Calculated properties

Crystal  Functional  Lattice constant a [Å]  Lattice constant b [Å]  Lattice constant c [Å]  Cell angle β [degrees]  measured
monoclinic KClO₃  PBE+D3  4.679  5.623  7.042  108.70  a = 4.657, b = 5.591, c = 7.099 Å (single crystal, single-crystal X-ray diffraction, on the paper's own axes)